First-principles data

Task: estimate the DFT-r2SCAN result for AgScMo₂O₈ (P-3m1, #164) (remark: has imaginary modes; without LO-TO splitting).
Answer: ω_max(Γ) 976 cm-1

Task: estimate the DFT-r2SCAN result for K₂PbP₄O₁₂ (I-4, #82) (remark: without LO-TO splitting).
Answer: ω_max(Γ) 1244 cm-1

Task: estimate the r2SCAN+rVV10 result for GaSnSe₃ (Cmc2₁, #36) (remark: has imaginary modes; without LO-TO splitting).
Answer: ω_max(Γ) 262 cm-1

Task: estimate the DFT-r2SCAN result for Sr5Ag2F12 (C2/m) (remark: has imaginary modes; without LO-TO splitting).
Answer: ω_max(Γ) 385 cm-1

Q: What does DFT-r2SCAN give for Sr₃TiGe₂O₉ (P-3m1, #164) (remark: without LO-TO splitting)?
A: The ω_max(Γ) is 823 cm-1.

Q: What does r2SCAN+U give for MnInO3 (P63cm) (remark: without LO-TO splitting)?
A: The ω_max(Γ) is 731 cm-1.
In experiments on it, the highest zone-centre phonon is 680 cm⁻¹ (hexagonal ferroelectric P6_3cm, 10 K, polarised Raman spectroscopy).

Q: What does r2SCAN+U give for ZrTaVO₆ (P4₂nm, #102) (remark: without LO-TO splitting)?
A: The ω_max(Γ) is 831 cm-1.

Task: estimate the r2SCAN+rVV10 result for Ca(H₂PO₂)₂ (calcium phosphinate) (C2/c, #15) (remark: without LO-TO splitting).
Answer: ω_max(Γ) 2434 cm-1

Q: What does DFT-r2SCAN give for Cs₄K₂CuSi₂O₈ (P4₂/mnm, #136) (remark: without LO-TO splitting)?
A: The ω_max(Γ) is 952 cm-1.

Q: What does DFT-r2SCAN give for HfSnO₄ (I4₁/a, #88) (remark: has imaginary modes; without LO-TO splitting)?
A: The ω_max(Γ) is 737 cm-1.

Task: estimate the DFT-r2SCAN result for marcasite-type osmium diphosphide (Pnnm, #58) (remark: without LO-TO splitting).
Answer: ω_max(Γ) 538 cm-1

Q: What does r2SCAN+rVV10 give for indium(II) telluride-II (remark: without LO-TO splitting)?
A: The ω_max(Γ) is 87 cm-1.

Q: What does r2SCAN+U give for BaMnMoO₆ (P312, #149) (remark: without LO-TO splitting)?
A: The ω_max(Γ) is 768 cm-1.

Task: estimate the DFT-r2SCAN result for LaYIrO₆ (P-31c, #163) (remark: without LO-TO splitting).
Answer: ω_max(Γ) 716 cm-1

Task: estimate the r2SCAN+U result for ZnFe(O₂)F₅ (Imma, #74) (remark: without LO-TO splitting).
Answer: ω_max(Γ) 1626 cm-1

Q: What does r2SCAN+rVV10 give for BaTiS₄ (C2/c, #15) (remark: without LO-TO splitting)?
A: The ω_max(Γ) is 508 cm-1.